Computed values

| Formula | Space group | Case | Theory | Remark | Result | experimental value |
|---|---|---|---|---|---|---|
| Ca₂Hg₆S₅Se₃ | P3m1 | - | PET-OMat-S+D3(BJ) (machine-learned potential) | - | enthalpy of formation -0.6 eV atom⁻¹ | - |
| Ca₂O₄Ru | I4/mmm | - | MACE-MPA-0 (machine-learned potential) | - | mean atomic volume 13 Å³/atom | Ca2O4Ru (Pbca): volume 12.69 Å³/atom (diffraction) |
| KLiSbTl | R3m | - | HSE06 hybrid DFT | - | mean atomic volume 33 Å³/atom | - |
| CoNb | Pnma | - | HSE06 hybrid DFT | - | DOS within ~0.4 eV of EF 0.663 states/eV per atom | - |
| AlPd₂Sr₂ | Fdd2 | - | r2SCAN meta-GGA | - | DOS within ~0.2 eV of EF 0.513 states/eV per atom | - |
| C6H10N2O4 | Ibam | - | r²SCAN+D4 | - | mean atomic volume 8 Å³/atom | volume 8.17 Å³/atom (293 K, diffraction) |
| Li₂SSnTe₂ | P3m1 | - | DFT (PBEsol) | - | density ρ 5.097 g/cm^3; average nearest-neighbor distance 2.787 Å; cell parameter a 3.871 Å; unit-cell parameter c 10.54 Å; average distance from the Li site to its 6 nearest neighbors 2.850 Å | - |
| Ge₂Sn₃ | Imm2 | -0.5% strain applied along the [001] axis | GFN1-xTB (tight binding) | - | E_strained − E_unstrained 0.095 meV per atom; uniaxial stress σ (positive in tension) -0.186 GPa | - |
| Pb₂SnTe₄Zn | P4/mmm | P = 2 GPa | r2SCAN meta-GGA | - | mean atomic volume 30 Å³/atom | - |
| Co₂Mn₃PtRu₂ | Fmm2 | - | DFT (PBEsol) | not the ground state | density ρ 11.79 g/cm^3; average nearest-neighbor distance 2.499 Å; cell parameter a 7.220 Å; length of lattice vector b 7.400 Å; unit-cell parameter c 7.167 Å; average distance from the Ru site to its 12 nearest neighbors 2.568 Å | - |
| thortveitite-type In₂O₇Si₂ | - | (010) in-plane biaxial strain of -4.5%, no out-of-plane cell relaxation | HSE06 hybrid DFT | - | theoretical lowest direct bandgap 5.438 eV; E_strained − E_unstrained 68.95 meV per atom; average in-plane stress (tensile positive) -21.93 GPa | - |
| Al₈Fe₆IrPd | I4/mmm | - | BEEF-vdW | - | magnetic moment per atom 0.2 μB/atom | - |
| Fe3Co4Ge2 | P-3m1 | - | EV93 | - | DOS within ~0.2 eV of EF 0.501 states/eV per atom; electron spin polarization in an energy window around EF -18.34 %; max. atomic spin moment ms 2.843 Bohr magnetons | - |
| Cd₆MgS₈Zn | P4̄2m | - | GW (G₀W₀@r²SCAN) | - | theoretical lowest direct bandgap 2.638 eV | - |
| Fe₃Ni₂Pd₃Pt₂ | Pm | - | mBEEF | - | magnetic moment per atom 1.3 μB/atom | - |
| PRuTa | Pnma | - | r2SCAN meta-GGA | - | mean atomic volume 14 Å³/atom | - |